monoclinic ordered W₀.₇₅Mo₀.₂₅S₀.₂₅Te₁.₇₅ (space group Pm, no. 6) | SevenNet-0 (machine-learned potential) (remark: doubtful: it includes the strain energy of another functional's geometry) | energy of formation -0.24 eV per atom
HfTiSi2 (space group Pmn21) | PET-MAD-S 1.6 (machine-learned potential) | energy of formation -0.82 eV per atom
orthorhombic indium gallium aluminum arsenide (InGaAlAs₃) (space group Imm2, no. 44) | PBEsol (remark: doubtful: it includes the strain energy of another functional's geometry) | energy of formation -0.29 eV per atom
tetragonal strontium copper oxide (SrCu₂O₂) (space group I4₁/amd, no. 141) | rSCAN (remark: doubtful: it includes the strain energy of another functional's geometry) | energy of formation -1.54 eV per atom
rhombohedral ScSbSe₂Te (space group R3m, no. 160) | LDA (remark: doubtful: it includes the strain energy of another functional's geometry) | energy of formation -0.81 eV per atom
orthorhombic zirconium disilicide (ZrSi₂) (space group Cmcm, no. 63) | PBEsol | energy of formation -0.76 eV per atom [measured: formation enthalpy -159 kJ/mol (C49, 298 K)]
WGeSi (space group I4mm) | LDA (remark: doubtful: it includes the strain energy of another functional's geometry) | energy of formation -0.18 eV per atom
hexagonal LiPt intermetallic (space group P6̄m2, no. 187) | PBE | energy of formation -0.62 eV per atom
GaBiO3 (space group R3c) | MACE-MPA-0 (machine-learned potential) | energy of formation -1.66 eV per atom
monoclinic ordered Zr₀.₇₅Ti₀.₂₅Te₂ (space group P2/m, no. 10) | PBE+D3(BJ) | energy of formation -0.84 eV per atom
monoclinic ordered Si₀.₅Ge₀.₁Sn₀.₄ (space group Cm, no. 8) | PBEsol (remark: doubtful: it includes the strain energy of another functional's geometry) | energy of formation 0.11 eV per atom
tetragonal ordered InP₀.₄As₀.₄Sb₀.₂ (space group I4̄m2, no. 119) | LDA | energy of formation -0.16 eV per atom
orthorhombic TiW intermetallic (space group Cmmm, no. 65) | PBE | energy of formation -0.01 eV per atom
trigonal platinum ditelluride (PtTe₂) (space group P3̄m1, no. 164) | revPBE (remark: doubtful: it includes the strain energy of another functional's geometry) | energy of formation -0.34 eV per atom [measured: formation enthalpy -81 kJ/mol, or -0.28 eV/atom (powder, 298.15 K, calorimetry)]
triclinic ordered MgSn₀.₂₅Ge₀.₂₅Si₀.₅N₂ (space group P1, no. 1) | PBEsol | energy of formation -0.90 eV per atom
orthorhombic barium calcium fluoride (BaCa₂F₆) (space group Immm, no. 71) | PET-MAD-S 1.6 (machine-learned potential) | energy of formation -4.20 eV per atom